Simulation summary

| Compound | Symmetry | System | Method | Remark | Result | expt. |
|---|---|---|---|---|---|---|
| hexagonal InTa3B8 | P6/mmm, No. 191 | - | DFT-HSE06 | - | heat of formation -0.5 eV atom⁻¹ | - |
| LaGe | Pnma | on the lattice of LaSi | DFT-PBEsol | - | calculated bandgap energy 0.0 eV | unstrained LaGe (Pnma): band gap 0 eV (a metal, no gap) |
| monoclinic ordered Mo0.375W0.625 | C2, No. 5 | - | WC | - | density of states within about 0.2 eV of the Fermi energy 0.529 states/eV per atom | - |
| ScSi2TaO8 | I-4 | - | PBE0 | - | calculated bandgap energy 5.9 eV | - |
| orthorhombic Hg6S5Se | C222, No. 21 | - | DFT-HSE06 | - | calculated bandgap energy 0.3 eV | - |
| orthorhombic Cs2PbClI3Br2 | Fmm2, No. 42 | - | HISS+SOC | - | calculated bandgap energy 0.4 eV | - |
| tetragonal perovskite KNbO3 | - | -4.5% uniaxial strain along [001], other dimensions held | DFT (LDA) | without LO-TO splitting | maximum zone-center phonon frequency (no LO-TO splitting) 648 cm-1 | unstrained KNbO3 (orthorhombic perovskite, Amm2): highest zone-centre phonon 600 cm⁻¹ (ceramic, 300 K, Raman) |
| monoclinic Mg4TaPN6 | Cm, No. 8 | - | LAK | - | direction-averaged hole mass m_h (harmonic mean) 1.690 m_e | - |
| rhombohedral PbAs2S4 | R-3m, No. 166 | - | rVV10 | - | direction-averaged hole mass m_h (harmonic mean) 1.083 m_e; isotropic shear modulus μ (Hill approximation) 20.81 GPa; isotropic Young's modulus in the Voigt–Reuss–Hill (VRH) scheme 54.02 GPa; C11 84.55 GPa; C12 48.10 GPa | - |
| monoclinic Nb5VMo2 | C2, No. 5 | - | DFT-PBEsol | - | density of states within about 0.4 eV of the Fermi energy 1.048 states/eV per atom; isotropic shear modulus μ (Hill approximation) 47.59 GPa; isotropic Young's modulus in the Voigt–Reuss–Hill (VRH) scheme 132.5 GPa; highest Γ-point phonon frequency of the simulation cell 248.6 cm-1; mixing enthalpy with respect to Immm V3Mo and Immm Nb3Mo 24.30 meV per atom; ν_H 0.392 | - |
| tetragonal ordered CsLiSe0.5Te0.5 | P4mm, No. 99 | - | TPSSh | - | calculated minimum direct energy gap 3.136 eV | - |
| tetragonal BaMg2Cu2 | I4/mmm, No. 139 | - | r2SCAN+SOC | - | density of states within about 0.2 eV of the Fermi energy 0.541 states/eV per atom | - |
| tetragonal ZrNbP | I4/mmm, No. 139 | - | DFT-HSE06 | - | calculated bandgap energy 0.0 eV | - |
| hexagonal Zr3RhGa3Ge2 | P-62m, No. 189 | - | DFT-r2SCAN | - | heat of formation -0.7 eV atom⁻¹ | - |
| rhombohedral Rb2K2CdBi2 | R-3m, No. 166 | - | DFT-PBEsol | - | C13 4.66 GPa; C33 26.98 GPa; C44 2.56 GPa; ν_H 0.303; longitudinal sound speed in the polycrystalline material 2.146 km s⁻¹; polycrystalline transverse sound velocity 1.141 km s⁻¹ | - |
| monoclinic Nb2S5 | C2/m, No. 12 | - | DFT-PBEsol | - | bulk modulus B 31 GPa | - |
| orthorhombic Ir2CuZn3 | Cmmm, No. 65 | - | PET-OMAD-S (machine-learned potential) | - | lowest q = 0 optical phonon frequency ν_opt (minus sign if imaginary) 59.81 cm-1 | - |
| cubic Na3As | Pm-3m, No. 221 | - | PET-OMAD-S (machine-learned potential) | - | bulk modulus B 11 GPa | Na3As (α, P63/mmc): bulk modulus 24.5 GPa |
| orthorhombic Ni5Al3 | Cmmm, No. 65 | +2% biaxial strain in the (100) plane | DFT (LDA) | - | calculated bandgap energy 0.0 eV | - |
| rhombohedral HgGa4As4S | R3m, No. 160 | - | DFT-HSE06 | - | effective mass of electrons 0.06 m_e | - |
| cubic ZrRuZnIn | F-43m, No. 216 | on the lattice of ZrCoZnIn | DFT-HSE06 | - | density of states within about 0.2 eV of the Fermi energy 0.693 states/eV per atom; ⟨v_F⟩ 3.790 10⁵ m/s | - |
| In4Sn2TeS | I-4 | on the lattice of Ga4Sn2TeS | PET-MAD-S 1.6 (machine-learned potential) | - | lowest q = 0 optical phonon frequency ν_opt (minus sign if imaginary) -39.92 cm-1 | - |
| rhombohedral Y2Ga2Se | R-3m, No. 166 | - | PET-OMat-S (machine-learned potential) | - | isotropic shear modulus μ (Hill approximation) 49.09 GPa; isotropic Young's modulus in the Voigt–Reuss–Hill (VRH) scheme 118.3 GPa; C11 153.4 GPa; C12 36.22 GPa; C13 38.50 GPa; C33 87.93 GPa | - |
| tetragonal LiCa2NS | P4/mmm, No. 123 | - | DFT-PBEsol | - | atomic volume 17 Å^3/atom | - |
| orthorhombic Nb2Ga3Pd3 | C222, No. 21 | - | DFT-r2SCAN | - | heat of formation -0.3 eV atom⁻¹ | - |
| hexagonal ZrVP | P-62m, No. 189 | - | DFT-r2SCAN | - | density of states within about 0.2 eV of the Fermi energy 0.293 states/eV per atom; spin polarisation near the Fermi level -19.70 %; maximum local spin moment 1.380 μB | - |
| BaMg2P2O8 | P-3 | - | DFT-PBEsol | - | C33 102.2 GPa; C44 21.44 GPa; ν_H 0.351; longitudinal sound speed in the polycrystalline material 5.759 km s⁻¹; polycrystalline transverse sound velocity 2.758 km s⁻¹; elastic Debye temperature θ_D 372.4 K | - |
| orthorhombic Rb2Cu2OSe | Amm2, No. 38 | - | DFT-PBEsol | without LO-TO splitting | maximum zone-center phonon frequency (no LO-TO splitting) 602 cm-1 | - |
| Cs2NaLiS2 | P-4m2 | - | DFT-PBEsol | - | lowest q = 0 optical phonon frequency ν_opt (minus sign if imaginary) 53.52 cm-1; average high-frequency dielectric constant 4.138; orientationally averaged refractive index in the long-wavelength limit 2.034; linear birefringence (e-ray index minus o-ray index) -0.024 | - |
| tetragonal HfS | I41md, No. 109 | -3% biaxial strain in the (001) plane | DFT-HSE06 | - | total energy per atom referenced to zero strain 34.12 meV per atom; mean biaxial stress (tension positive) -11.11 GPa | - |
| Co2AlSi | Fm-3m | +0.8% biaxial strain in the (110) plane | DFT-r2SCAN | - | density of states within about 0.2 eV of the Fermi energy 0.255 states/eV per atom; ⟨v_F⟩ 7.112 10⁵ m/s; spin polarisation near the Fermi level 53.76 %; maximum local spin moment 0.745 μB; total energy per atom referenced to zero strain 1.816 meV per atom; mean biaxial stress (tension positive) 3.297 GPa | - |
| cubic InN | F-43m, No. 216 | -1.2% biaxial strain in the (001) plane | SCAN | - | calculated bandgap energy 0.0 eV | unstrained InN (zincblende, F-43m): band gap 0.61 eV (direct) |